{"compound": "monoclinic Ba2S5Sb2", "space_group": "No. 14", "method": "LDA", "volume [A^3/atom]": 26.2}
{"compound": "hexagonal Co3Si", "space_group": "No. 194", "system": "uniaxial strain ε = -1.2% along [0001]", "method": "HISS", "volume [A^3/atom]": 9.7}
{"compound": "rhombohedral AcCsSeTe", "space_group": "No. 160", "method": "r2SCAN", "harmonic average of the effective mass of holes over crystal directions [mₑ]": 0.624}
{"compound": "Li4Cl3Br", "space_group": "Pm-3m", "system": "+2.4% biaxial strain in the (001) plane, other dimensions held", "method": "WC", "remark": "without LO-TO splitting", "highest phonon wavenumber at q = 0 (without LO–TO splitting) [cm⁻¹]": 321}
{"compound": "orthorhombic InN4ScY2", "space_group": "No. 65", "system": "uniaxial strain ε = -1% along [010]", "method": "optB88-vdW", "volume [A^3/atom]": 13.6}
{"compound": "trigonal NbReSSe3", "space_group": "No. 156", "method": "SOGGA", "net magnetic moment μ [μ_B/atom]": 0.02}
{"compound": "trigonal F6Li2Pb", "space_group": "No. 162", "method": "optB86b-vdW", "remark": "doubtful", "harmonic average of the effective mass of holes over crystal directions [mₑ]": 6.247}
{"compound": "monoclinic GeKMg3P4Rb", "space_group": "No. 3", "system": "under uniaxial strain of +2.4% in the [001] direction, other dimensions fixed", "method": "PBEsol", "E(ε) − E(0) [meV atom⁻¹]": 1.432, "uniaxial stress (+ tensile, − compressive) [GPa]": 0.752}
{"compound": "antiferrodistortive O3SrTi", "method": "PBEsol", "remark": "doubtful: two programs disagree under PBEsol", "wavenumber of the lowest-lying optical phonon at the Brillouin zone centre (negative if imaginary) [cm⁻¹]": -66.67}
{"compound": "rhombohedral AgF6Na", "space_group": "No. 148", "system": "under uniaxial strain of +2% in the [1-100] direction, other dimensions fixed", "method": "M05-2X", "calculated lowest direct band-gap energy E_dir [eV]": 7.297}
{"compound": "trigonal InNi9Sb2", "space_group": "No. 164", "method": "r2SCAN", "volume [A^3/atom]": 12.5}
{"compound": "trigonal GePb2Sn", "space_group": "No. 156", "method": "HSE06", "calculated E_gap [eV]": 0.00}
{"compound": "monoclinic GaInS2", "space_group": "No. 11", "system": "+2.4% biaxial strain parallel to (010)", "method": "MACE-MPA-0 (machine-learned potential)", "remark": "without LO-TO splitting", "highest phonon wavenumber at q = 0 (without LO–TO splitting) [cm⁻¹]": 375}
{"compound": "tetragonal ScY4", "space_group": "No. 87", "method": "PBEsol", "wavenumber of the lowest-lying optical phonon at the Brillouin zone centre (negative if imaginary) [cm⁻¹]": 89.07, "e-ph resistivity at 300 K (I ∥ ab) [μΩ-cm]": 57.51, "phonon resistivity ρph parallel to c at T = 300 K [μΩ-cm]": 41.45, "electron-phonon coupling strength λ": 0.530, "mean free path le of conduction electrons at 300 K [nm]": 2.536}
{"compound": "V3Ag", "space_group": "Pm-3n", "method": "r2SCAN", "remark": "doubtful", "longitudinal sound speed in the polycrystalline material [km/s]": 5.997, "isotropic aggregate VS [km/s]": 3.138, "elastic Debye temperature θD [K]": 430.7}
{"compound": "PrNiO3", "space_group": "R-3c", "method": "r2SCAN", "remark": "doubtful: the cells may be in different spin or electronic states, so their differences needn't come from the stated change", "volume [A^3/atom]": 11.0, "observed": "PrNiO3 (Pnma): volume 11.11 Å³/atom (diffraction)"}
{"compound": "orthorhombic Ba2Bi3", "space_group": "No. 71", "method": "HSE06", "E_f [eV/atom]": -0.89}
{"compound": "TiNbVBi", "space_group": "I4/mmm", "system": "+1% biaxial strain in the (100) plane", "method": "r2SCAN", "remark": "without LO-TO splitting", "highest phonon wavenumber at q = 0 (without LO–TO splitting) [cm⁻¹]": 248}
{"compound": "orthorhombic Si6Ti2Zr", "space_group": "No. 21", "method": "r2SCAN+rVV10", "electronic density of states near the Fermi level (within about 0.2 eV) [states/eV per atom]": 0.392}
{"compound": "VRuCoSi3", "space_group": "R3m", "system": "-1% biaxial strain in the (0001) plane", "method": "r2SCAN+rVV10", "volume [A^3/atom]": 13.7}
{"compound": "trigonal SSr3Te2", "space_group": "No. 164", "method": "PBEsol", "stiffness matrix element C33 [GPa]": 64.29, "stiffness matrix element C44 [GPa]": 33.94, "Poisson's ratio (Hill)": 0.244, "longitudinal sound speed in the polycrystalline material [km/s]": 3.973, "isotropic aggregate VS [km/s]": 2.313, "elastic Debye temperature θD [K]": 239.1}
{"compound": "β-cristobalite O2Si", "space_group": "No. 122", "system": "+4.5% biaxial strain parallel to (110)", "method": "non-SCC DFTB (tight binding)", "volume [A^3/atom]": 15.2, "observed": "unstrained O2Si (P3121): volume 12.62 Å³/atom (diffraction)"}
{"compound": "tetragonal Cd2GaNaS4", "space_group": "No. 121", "method": "PET-MAD-S 1.6 (machine-learned potential)", "stiffness matrix element C44 [GPa]": 24.10, "Poisson's ratio (Hill)": 0.365, "longitudinal sound speed in the polycrystalline material [km/s]": 4.242, "isotropic aggregate VS [km/s]": 1.956, "elastic Debye temperature θD [K]": 227.0}
{"compound": "B7NP6", "space_group": "I-4m2", "system": "-1.2% uniaxial strain along [001]", "method": "PET-MAD-S 1.6 (machine-learned potential)", "volume [A^3/atom]": 10.8}
{"compound": "orthorhombic BaCuLaSe3", "space_group": "No. 63", "method": "PBEsol", "remark": "without LO-TO splitting", "highest phonon wavenumber at q = 0 (without LO–TO splitting) [cm⁻¹]": 187}
{"compound": "L12 InNi3", "method": "r2SCAN", "lattice parameter a [Å]": 3.699, "density ρ [g/cm³]": 9.546, "mean nearest-neighbour (NN) spacing [Å]": 2.615, "shortest Ni nearest-neighbour distance [Å]": 2.615, "largest Ni–ligand distance in the first coordination shell [Å]": 2.615, "observed": "a = 3.75 Å (powder)"}
{"compound": "WMo2", "space_group": "P4/nmm", "method": "PBEsol+DMFT", "long-time d-shell moment in the paramagnet (maximum over sites) [μ_B]": 0.061, "largest instantaneous d-electron local moment [μ_B]": 1.747, "quasiparticle mass enhancement 1/Z": 1.071}
{"compound": "monoclinic InO4Rb2Tl", "space_group": "No. 10", "method": "r2SCAN", "ε(0)": 12.0}
{"compound": "AlGaSe5", "space_group": "I-4", "method": "PBEsol", "E_f [eV/atom]": -0.47}
{"compound": "hexagonal N5VW4", "space_group": "No. 187", "method": "PBEsol", "volume [A^3/atom]": 9.7}
{"compound": "3R-CuO2Y", "system": "uniaxial strain ε = +2% along [11-20]", "method": "r2SCAN+D3(BJ)", "calculated lowest direct band-gap energy E_dir [eV]": 2.927}
{"compound": "tetragonal CdGeN2", "space_group": "No. 122", "method": "DD-r2SCANH", "calculated E_gap [eV]": 2.14}